With r2SCAN, we obtain for MgScAlO4 [No. 160] a rigidity modulus of 80.9 GPa, a Young's modulus E of 211 GPa, a ν of 0.30, a D_calc of 3.54 g/cc, a bulk modulus (K) of 180 GPa and a universal anisotropic index of 0.06. In the lab, MgScAlO4 (rhombohedral YbFe2O4-type layered, R-3m) shows a bulk modulus of 143 GPa (300 K, high-pressure synchrotron powder XRD).
With r²SCAN + SOC, we obtain for Ba2La2Se5 [No. 64] a ΔSO of 0.43 eV, a VB spin splitting of 0.00 meV, a VB spin-splitting coefficient α of 0.00 eV Å, an energy separation of the spin-split conduction bands of 0.00 meV and a spin-splitting parameter α of the conduction band of 0.00 eV Å.
Calculations on CaCu4Ag8 [No. 139] with r2SCAN yield an atomic volume of 16.6 Å^3/atom.
Calculations on Mg14ZnMnO16 [No. 47] with r²SCAN+U yield a bulk modulus B0 of 168 GPa.